Calculated properties

r2SCAN+U run on Li2MnSiO4 [Cc] finished: volume = 11 Å³/atom [experimental value: Li2MnSiO4 (Pmn21): volume 10.52 Å³/atom (295 K, diffraction)]
r²SCAN run on WMn₂B₂ [No. 87] finished: volume = 10 Å³/atom
r2SCAN+rVV10 run on ZnGaSbTe [Pmm2] finished: volume = 28 Å³/atom
r²SCAN run on HfMoB4 [P6/mmm] finished: volume = 9 Å³/atom